Simulation summary

PBEsol predicts that CsMn2P2 (101) in I4/mmm (10.9 Å slab) has an avg. NN distance rNN of 2.471 Å, a slab thickness between the outermost nuclei of 9.633 Å and a minimum interatomic distance of 2.189 Å.

HSE06@PBE gives AgBP2S6 in C2 a calculated band-gap energy of 2.1 eV.

PBEsol predicts that tin on the antimony site in Ga4Sb3P in P-43m (8.33% Sn doping) (remark: doubtful) has a DOS within ~0.4 eV of EF of 0.132 states/eV per atom.

PET-OMat-S (machine-learned potential) gives InBNP (11-20) in R3m (8.5 Å slab) a surface energy σ of 0.9 J/m².

PBE+D3 predicts that a neutral oxygen monovacancy (site 1 of 4) in MgZn5O6 in R3 (pure-element reservoirs, 24-atom supercell) (remark: doubtful: it includes the strain energy of another functional's geometry) has a defect formation enthalpy ΔHf of 4.2 eV.

HSE06@PBE predicts that a neutral oxygen monovacancy in B1 zinc oxide (supercell of 32 atoms) has a calculated largest energy gap near the Fermi level of 2.123 eV and a calculated energy gap between occupied and unoccupied states of 2.123 eV. In the lab, undoped ZnO (P63mc) shows a band gap of 3.37 eV (300 K).

revTPSS predicts that Pb4S2SeTe (100) in C2/m (21.1 Å slab) has a conduction band minimum below the vacuum level of 4.5 eV.

CHGNet 0.3.0+D3(BJ) (machine-learned potential) predicts that a freestanding sheet of WMoSe4 in C2/m (2-layer) has an energy of cleavage of 0.5 J/m².

PBE+D3 predicts that Au substituting for Ag (site 6 of 10) in Ag5Hg in P3m1 (10% Au) has a DOS within ~0.4 eV of EF of 0.271 states/eV per atom.

revTPSS predicts that a neutral tungsten monovacancy (next to 3 S and 3 Se) in W2S3Se in R3m (pure-element reservoirs, 24-atom supercell) (remark: doubtful: it includes the strain energy of another functional's geometry) has a defect formation enthalpy ΔHf of 5.5 eV.

PBE gives In2Ga3Sb5 in Cm a unit-cell parameter a of 7.825 Å, a cell length b of 4.518 Å and a unit cell dimension c of 18.64 Å.

PBE predicts that ilmenite cadmium metastannate in R-3 (remark: doubtful) has a mean electronic dielectric constant ε∞ of 5.110 and a n∞ (orientational average) of 2.261.

r2SCAN+rVV10 gives a neutral interstitial carbon atom in Ti5Se4 in I4/m (27-atom supercell, Ti-rich conditions) (remark: doubtful: it includes the strain energy of another functional's geometry) a defect formation enthalpy ΔHf of 1.5 eV.

rev-vdW-DF2 gives Si3GeP4Br4 in C2 a cell volume per atom of 27 Å^3/atom.

PBEsol gives gallium tantalate (110) in I41/amd (6.8 Å slab) a surface energy σ of 1.0 J/m².

PBE predicts that TiNb3C4 in Pm-3m has a DOS within ~0.4 eV of EF of 0.342 states/eV per atom.

PET-OMat-S (machine-learned potential) predicts that copper on the platinum site in Mg3Pt2Al in Fd-3m (sublattice concentration 1/8) has a substitutional energy of 1.8 eV.

BLYP predicts that a neutral platinum monovacancy in niggliite (PtSn) (supercell of 32 atoms) has a DOS within ~0.4 eV of EF of 0.403 states/eV per atom.

PBE predicts that Cu6In3Al2GaO12 in P-31m (remark: doubtful) has a hole effective mass (harmonic mean over directions) of 3.252 m_0.

PBE+D3(BJ) predicts that hexagonal germania has a calculated lowest direct band-gap energy E_dir of 3.212 eV. As measured, it has a band gap of 6.6 eV (hexagonal, quartz type).

r²SCAN gives FeSi-type PtAl (001) (9.8 Å slab) a calculated band-gap energy of 0.0 eV. In the lab, bulk PtAl (P213) shows a band gap of 0 eV (a metal, no gap).

PBE gives a neutral aluminum antisite on the indium site in InAl3N4 in Pm (pure-element reservoirs, 32-atom supercell) a defect formation enthalpy ΔHf of -3.4 eV.

PBEsol+D3(BJ) predicts that InAl3O6 in R3 has an effective mass of electrons of 0.34 m_0.

MACE-MPA-0 (machine-learned potential) predicts that β-tin nitride (0001) in P63/m (5.2 Å slab) has a surface energy σ of 1.3 J/m².